At the hybrid DFT (HSE06) level, NaScCdH6 in #174 shows an energy of formation of -0.2 eV/atom.
At the optB88-vdW level, ordered W0.5Mo0.5Pt2 in #123 shows a lowest optical phonon at the zone centre (negative if imaginary) of 43.21 cm⁻¹.
At the hybrid DFT (HSE06) level, Li2InI3 in #115 (external pressure of 4 GPa) shows a theoretical smallest direct gap of 3.561 eV.
According to SevenNet-0 (machine-learned potential), Ta2V4C3 in P3m1 has a shear modulus (Hill average) of 68.44 GPa, a Young's modulus (Hill average) of 181.9 GPa, an elastic constant C11 of 287.0 GPa, an elastic constant C12 of 119.8 GPa, an elastic constant C13 of 123.3 GPa and an elastic constant C33 of 285.7 GPa.
According to DFT (PBEsol), ordered In0.5Ga0.5As0.5P0.5 in #115 (+0.75% uniaxial strain parallel to [001]) has a lowest optical phonon at the zone centre (negative if imaginary) of 48.14 cm⁻¹.
At the rev-vdW-DF2 level, LiInSeS in #24 shows an energy of formation of -1.0 eV/atom.
In the lab, YPO4 (I41/amd) shows an optical gap of 8.55 eV (powder, 7 K, exciton peak in VUV luminescence excitation spectrum). At the hybrid DFT (HSE06) level, tetragonal YPO4 shows a theoretical band gap of 7.8 eV.
At the PET-MAD-S 1.6 (machine-learned potential) level, TiSn2 in #140 (remark: doubtful) shows a volume of 23 Å³/atom.
At the MS-B86bl level, TiAuZnGa in #47 shows an energy of formation of -0.4 eV/atom.
At the vdW-DF3-opt1 level, GaO in #44 (+0.5% uniaxial strain parallel to [010]) shows a volume of 15 Å³/atom.
At the MACE-MPA-0 (machine-learned potential) level, IrInS in #31 (remark: doubtful: it relaxed to a cell whose proportions differ from the given one's by over 8%) shows a volume of 19 Å³/atom.
At the DFT (r2SCAN) level, Cu6InSb in #187 shows a volume of 14 Å³/atom.